Calculated properties

| formula | symmetry | case | method | bulk modulus B [GPa] | measured |
|---|---|---|---|---|---|
| Al₂InN₄Sc | R3m | - | DFT (PBEsol) | 223 | - |
| SbCuS2 | P3m1 | - | PET-MAD-S 1.6 (machine-learned potential) | 72 | SbCuS2 (Pnma): bulk modulus = 49 GPa (single crystal, synchrotron single-crystal XRD in neon) |
| LiMgPtSn | F-43m | - | DFT (PBEsol) | 98 | - |
| hexagonal close-packed rhenium | - | - | DFT (PBEsol) | 402 | bulk modulus = 372 GPa (298 K, isothermal) |
| AlCMoW | P3m1 | - | MACE-MPA-0 (machine-learned potential) | 214 | - |
| N₂ScY | P4/nmm | - | DFT (PBEsol) | 183 | - |
| Mg₈Pb₃Si | Pm-3m | - | DFT (PBEsol) | 43 | - |
| CNTiV | P3m1 | - | MACE-MPA-0 (machine-learned potential) | 275 | - |
| β1-trinickel silicide | - | - | PET-OMAD-S (machine-learned potential) | 239 | - |
| tetragonal GeS2 | I-42d | - | DFT (PBEsol) | 22 | GeS2 (amorphous): bulk modulus = 13.5 GPa |
| dhcp lanthanum | P6₃/mmc | - | r2SCAN meta-GGA | 23 | bulk modulus = 24.3 GPa (298 K, isothermal) |
| ordered Sn₀.₅Ge₀.₅O₂ | I-4m2 | - | DFT (PBEsol) | 164 | - |
| Ge₃Ru₂ | I4/mmm | - | r2SCAN meta-GGA | 171 | - |
| CInSc₃ | Pm-3m | on the lattice of Ti3InC | PET-OMAD-S (machine-learned potential) | 212 | - |
| sodium chloride | - | - | DFT (PBE) | 24 | bulk modulus = 24 GPa (rock salt) |
| beta-lithium antimonide | - | - | DFT (PBEsol) | 34 | - |